r2SCAN predicts that Ta4N5 [I4/m] has a ratio of the second-largest to the largest principal plasma energy of 0.36, a visible light transmittance of a film 200 nm thick of 0.00 %, a LSPR quality factor −ε′/ε″ (λ = 555 nm) of 0.30, an optical reflectivity at a wavelength of 555 nm of 66 % and a polarization-dependent reflectance difference (555 nm) of 8 points. HSEsol predicts that Li2Ti3Pt2AuIn3 [I-4m2] has a magnetic moment per atom of 0.00 Bohr magnetons per atom. r2SCAN with independent particles and HSE06's gap, where absorption reaches 1 per μm predicts that YZr2Pt2AuSb4 [I-42d] (remark: by direct transitions alone, 0.37 eV above the indirect gap) has a photon energy at α = 1 × 10⁴ cm⁻¹ of 1.10 eV. r2SCAN+rVV10 gives Cs2AgIn3Te6 [C2/c] an atomic volume of 39.8 A^3/atom. r2SCAN, for the best-conducting or the mean polarisation gives Cu21OTe16 [Pm] (remark: above a zero of ε1 at 2.02 eV that is too damped to count) a lowest plasmon resonance energy (max-conductivity or avg. polarization) of 15.66 eV. r2SCAN predicts that Li4Al3Ge3Nb5O25 [P1] has a modulus of rigidity of 81 GPa and an elastic modulus of 211 GPa. r2SCAN predicts that Na4RhH4 [I4/m] has a density of 2.72 g cm⁻³, an energy above the lowest-energy combination of other phases of 49 meV atom⁻¹, a cohesive energy (E_coh) of 2.38 eV per atom and an electronic DOS g(EF) of 0.12 per eV per atom. HSE06 predicts that zircon LuVO4 has a calculated smallest valence-to-conduction band separation at the same k-point of 4.48 eV. When LuVO4 (I41/amd) is measured, the band gap is 3.79 eV (normal-incidence reflectance maximum). r2SCAN predicts that K3Bi3Ti4V2O18 [P2] has a maximum local magnetic moment of 0.67 Bohr magnetons, a magnetisation μ0M of 0.00 T and a FM stabilisation energy against the most favourable competing order of -4 meV per magnetic atom. r2SCAN gives Ca3Mg2Al4Si4P2 [P-3m1] an atomic volume of 21.2 A^3/atom. r2SCAN gives NaGdTaNbO7 [Imma] a magnetic moment per atom of 0.00 Bohr magnetons per atom. PBEsol gives SrTaN2 [R-3m] a magnetic moment per atom of 0.00 Bohr magnetons per atom.